First-principles data

compound & space group & case & theory & remark & atomic volume [A^3/atom] & experiment \\
\hline
Ga$_5$AlP$_4$Sb$_2$ & Pmm2 & +0.75% biaxial strain in the (001) plane & r2SCAN & - & 23 & - \\
Hg$_2$Ag$_3$ & C2/m & - & BEEF-vdW & - & 21 & - \\
Cs$_4$AuHCl$_2$ & P2/m & - & HSE06 & - & 44 & - \\
HfMoCu & P4/nmm & - & PBEsol & - & 16 & - \\
3R-WSe2 & R3m & - & GFN1-xTB (tight binding) & doubtful: it relaxed to a cell whose proportions differ from the given one's by over 8% & 19 & WSe2 (P63/mmc): volume 20.26 Å³/atom (diffraction) \\
NbSi3C4 & Cm & - & r²SCAN+D3(BJ)-ATM & - & 11 & - \\
ZnGaAlS$_4$ & I$\bar{4}$ & - & HSE06 & - & 21 & - \\
plattnerite (lead(IV) oxide) & - & - & PBEsol & - & 14 & volume 13.88 Å³/atom (diffraction) \\